Computed values

compound & space group & case & functional & result & measured \\
\hline
NbSe3 & P21/m & NM calculation & r²SCAN+rVV10 & ρ_calc 6.28 g/cm3; atomization energy per atom 4.50 eV/atom; total density of states (TDOS) at E_F 0.215 per eV per atom & NbSe3 (monoclinic, Pm): density 6.406 g/cm³ \\
Ni3Te5 & C2/m & - & r²SCAN+rVV10 & net magnetization 0.00 μ_B/atom & - \\
Hf2CrN2 & I4/mmm & - & r2SCAN & formation energy -1.47 eV/atom & - \\
Os3Zr5C & P4/mmm & - & r2SCAN & computed bandgap energy 0.00 eV & - \\
FeSmO3 & R3c & - & r2SCAN & formation energy -2.75 eV/atom & FeSmO3 (Pnma): formation enthalpy -1367 kJ/mol, or -2.834 eV/atom (compiled experimental thermochemistry) \\
AlGa2InO6 & Pna21 & - & r2SCAN & ρ_calc 5.87 g/cm3; E_compound − E_competing phases 44 meV per atom; atomization energy per atom 5.16 eV/atom & - \\
Mo3AlN5 & P-1 & - & r2SCAN & net magnetization 0.01 μ_B/atom & - \\
ReCu2Cl6 (0001) surface & P-3 & - & r²SCAN+rVV10 & surface energy 0.14 J/m^2 & - \\